r²SCAN run on As₄BaMg₂Sr₃ [Cm, #8] finished: volume = 29.9 Å³ per atom
optB86b-vdW run on Nb4GaSi [I422], on the lattice of Zr4GaSi finished: density of states within about 0.2 eV of the Fermi level = 0.821 states/eV per atom
PET-MAD-S 1.6 (machine-learned potential) run on NbTa₄W [P4/mmm, #123] finished: lowest optical phonon at the zone centre (negative if imaginary) = 60.53 cm⁻¹
B3PW91 run on In3Al2As5 [I-4m2] finished: computed band gap = 1.40 eV
PBEsol run on AlHg₃La [I4mm, #107], +0.5% biaxial strain in the (001) plane finished: lowest optical phonon at the zone centre (negative if imaginary) = 31.63 cm⁻¹
HSE06 run on Mg2STe [P3m1], -2% uniaxial strain along [0001] finished: computed smallest direct gap = 2.499 eV, energy relative to the unstrained cell = 1.859 meV/atom, uniaxial stress, positive in tension = -1.039 GPa
optB88-vdW run on cubic barium fluoride [Fm3̄m, #225], started as C2/m finished: energy relative to the fluorite structure = 0.000 meV/atom
rev-vdW-DF2 run on MgZnSi2Sb4 [I-4] (remark: doubtful: it includes the strain energy of another functional's geometry) finished: formation energy = 0.03 eV per atom
r²SCAN run on HfV3P2 [I4mm], +1.5% biaxial strain in the (110) plane finished: lattice constant a = 3.567 Å, lattice constant c = 13.47 Å, density = 7.623 g/cm³, mean distance to the nearest neighbour = 2.517 Å, shortest distance from Hf to its first shell of neighbours = 2.544 Å, longest distance from Hf to its first shell of neighbours = 2.631 Å
r²SCAN+D3(BJ) run on POFCl2 [P21/c] finished: volume = 21.1 Å³ per atom
PBEsol run on Ca2BiSbO6 [R-3], at 2 GPa finished: lowest optical phonon at the zone centre (negative if imaginary) = 123.0 cm⁻¹, mean electronic relative permittivity = 4.966, long-wavelength refractive index (mean over directions) = 2.228, birefringence (extraordinary less ordinary index) = -0.119
LDA run on C₂Hf₄SZn [P6̄m2, #187] finished: density of states within about 0.2 eV of the Fermi level = 0.503 states/eV per atom
SevenNet-l3i5 (machine-learned potential) run on Ba2SrTiSn2O9 [P-3m1] finished: volume = 13.9 Å³ per atom
HSE06 run on magnesium boron nitride [P6₃/mmc, #194] finished: lattice constant a = 3.530 Å, lattice constant c = 16.03 Å, density = 2.414 g/cm³, mean distance to the nearest neighbour = 1.737 Å, shortest distance from B to its first shell of neighbours = 1.337 Å, longest distance from B to its first shell of neighbours = 1.337 Å; vs expt.: a = 3.545, c = 16.035 Å (diffraction), density 2.39 g/cm³ (hexagonal, Mg3BN3(I), low-pressure phase)
PBEsol run on Zn3S2Te [P3m1] (remark: doubtful: the gap is so narrow that the bands may be inverted) finished: hole mass (harmonic mean over directions) = 0.208 m_e
MACE-MPA-0 (machine-learned potential) run on AgMgSc₄ [P4/mmm, #123] finished: shear modulus (Hill average) = 24.99 GPa, Young's modulus (Hill average) = 64.19 GPa, elastic constant C11 = 80.23 GPa, elastic constant C12 = 21.81 GPa, elastic constant C13 = 45.24 GPa, elastic constant C33 = 61.86 GPa
r²SCAN run on Sc3Pd2Ni [P4/mmm] finished: phonon-limited resistivity at 300 K = 11.1 μΩ cm
PBEsol run on GeOs₄Si₃ [R3, #146], on the lattice of V4Si3Ge finished: computed smallest direct gap = 0.518 eV
MACE-MPA-0+D3(BJ) (machine-learned potential) run on Ag2N2C2SO [Pm] (remark: doubtful: it relaxed to a cell whose proportions differ from the given one's by over 8%) finished: shear modulus (Hill average) = 5.34 GPa, Young's modulus (Hill average) = 14.35 GPa, highest zone-centre vibration of the computed cell = 2216 cm⁻¹, Poisson's ratio (Hill average) = 0.343, longitudinal speed of sound in a polycrystal = 2.406 km/s, transverse speed of sound in a polycrystal = 1.175 km/s
r²SCAN run on LiRhNiIn [F-43m] (remark: without LO-TO splitting) finished: highest zone-center phonon = 389 cm⁻¹
GAM run on BeHgMgTe3 [Imm2] finished: lowest optical phonon at the zone centre (negative if imaginary) = 25.73 cm⁻¹
r²SCAN+SOC run on Au₂Ta₃ [I4/mmm, #139] finished: density of states within about 0.4 eV of the Fermi level = 0.571 states/eV per atom
r²SCAN run on ThCr2Si2-type Co₂Si₂Sr finished: volume = 16.5 Å³ per atom
EAM (force field) run on Al₂MoW₅ [P4̄m2, #115] finished: lowest optical phonon at the zone centre (negative if imaginary) = 124.5 cm⁻¹